First-principles data

PBEsol, at 300 K with vibrations gives hexagonal Th5BBi3 (No. 193) a PBEsol volume at 300 K including vibrational effects of 27.86 Å³ per atom.
PBEsol, at 300 K with vibrations predicts that CsCl-type TlMg has a PBEsol volume at 300 K including vibrational effects of 24.38 Å³ per atom. Measurements on it find a volume of 23.88 Å³/atom (diffraction).
PBEsol, at 300 K with vibrations gives hexagonal NbTaBaO6 (No. 174) a PBEsol volume at 300 K including vibrational effects of 15.47 Å³ per atom.
PBEsol, at 300 K with vibrations gives Heusler InPd2Dy a PBEsol volume at 300 K including vibrational effects of 18.91 Å³ per atom. Experimentally, InPd2Dy (Fm-3m) has a volume of 18.97 Å³/atom (diffraction).